Formula; Symmetry; Functional; Remark; Computed band gap [eV]; measured
C₅H₃AgN₆; P2₁/c; HSE06; -; 2.6; -
Y₃Sn₅Bi₂; Cmmm; r²SCAN+rVV10; -; 0.0; -
C₁₂H₁₄Br₂N₂O₄Zn; P1̄; HSE06; -; 4.2; -
CuCoCl₃; C2/m; HSE06; -; 2.7; -
C₇H₁₀ClN₃O₃S; P1̄; r²SCAN+rVV10; -; 4.0; -
ReBrCl₆; C2/c; HSE06; -; 1.2; -
Rb2TlMn2F7; I4/mmm; r²SCAN+U; -; 3.8; -
Sr₂LuOsO₆; P2₁/c; HSE06; -; 2.1; -
CaNi₄GeP₂; P4/mmm; r²SCAN; -; 0.0; -
Ca₂RhPtP₂; Pmc2₁; r²SCAN; -; 0.0; -
Ag₂BeSnS₄; I4̄; HSE06; -; 2.1; -
Sr₂CePtO₆; C2/m; r²SCAN; -; 1.7; -
La₂W₂N₅H; Amm2; HSE06; -; 0.0; -
barium titanium sulfide (BaTiS₃); Pnma; r²SCAN; -; 0.2; BaTiS3 (quasi-1D hexagonal, P63cm): band gap 0.28 eV (optical absorption)
SrCeAgSe₃; Cmcm; HSE06; -; 2.3; -
BiGa₂OF₇; Imm2; HSE06; -; 6.0; -
GeNTe; C2/m; HSE06; -; 0.8; -
Ag₄SiP₈; I4₁/a; HSE06; -; 1.7; -
NdHo3S6; P21/m; HSE06; 4f levels left out; 1.8; -
Rb₂U₃Se₈; C2/m; r²SCAN+rVV10; -; 0.1; -
C₁₇H₁₅NO; P1̄; r²SCAN+rVV10; -; 3.1; -
Y₃Ga₅; Cmcm; r²SCAN; -; 0.0; -
Ce₂CuS₄; P2₁/m; HSE06; -; 0.0; -
MnCrF4; P21/c; HSE06; -; 3.6; -